DFT results

MS1 predicts that KAuSe2 (No. 127) has a volume of 28.9 Å³ per atom. Measurements on KAuSe2 (P4/mbm) find a volume of 27.16 Å³/atom (diffraction). SevenNet-l3i5+D3(BJ) (machine-learned potential) predicts that BaPb2Ta2O8 (R3m) has a volume of 17.2 Å³ per atom. r²SCAN gives α-TeO2 (P41212) (-2% uniaxial strain along [001]) a volume of 14.8 Å³ per atom. Experimentally, unstrained TeO2 (P41212) has a volume of 14.66 Å³/atom (diffraction). r2SCAN+D3(BJ) predicts that ZrPt2S2Se4 (P3m1) has a volume of 21.8 Å³ per atom. PET-OMat-S (machine-learned potential) gives Zr2Mo2C3 (No. 166) a volume of 13.1 Å³ per atom. LDA predicts that beta-lithium phosphate (No. 31) (-1% uniaxial strain along [100]) has a volume of 9.2 Å³ per atom. Experiment gives unstrained Li3PO4 (Pmn21) a volume of 9.72 Å³/atom (diffraction). PET-OMat-S (machine-learned potential) predicts that V4InAlC2 (P-6m2) (at 9 GPa) has a volume of 12.1 Å³ per atom. r2SCAN+SOC gives Ta8Ru3Cd (No. 123) a volume of 17.1 Å³ per atom.